Simulation summary

r2SCAN predicts that La₂SbO₂ (space group I4/mmm, tetragonal) has a calculated band gap of 0.0 eV. Experimentally, La2SbO2 (anti-ThCr2Si2 type tetragonal, I4/mmm) has a band gap of 0.17 eV (film, optical absorption).

HSE06 gives C₅H₁₁NO (space group Fdd2, orthorhombic) a calculated band gap of 6.2 eV.

GW (G₀W₀@r2SCAN) gives Ta₂Mg₂O₇ (space group P1̄, triclinic) a calculated band gap of 6.4 eV.

HSE06 predicts that C₁₅H₈BrNS₂ (space group P1̄, triclinic) has a calculated band gap of 2.8 eV.

HSE06 predicts that Pt₂TlSe₃ (space group P3̄m1, trigonal) has a calculated band gap of 1.0 eV.

HSE06 predicts that IrBrCl3 (space group Cc) has a calculated band gap of 0.7 eV.

r2SCAN gives PdNb₃Ta₄ (space group P4/mmm, tetragonal) a calculated band gap of 0.0 eV.

HSE06 gives RbCs₂Ge₂Cl₇ (space group C2/m, monoclinic) a calculated band gap of 2.6 eV.

HSE06 gives CeLi₂KBr₆ (space group R3, rhombohedral) a calculated band gap of 4.8 eV.

r2SCAN predicts that GaZn₂Rh₄V (space group P4/mmm, tetragonal) has a calculated band gap of 0.0 eV.

HSE06 gives TeSeO (space group P2₁/m, monoclinic) a calculated band gap of 1.9 eV.

HSE06 predicts that Na2LiOCl (space group P4/mmm) has a calculated band gap of 4.5 eV.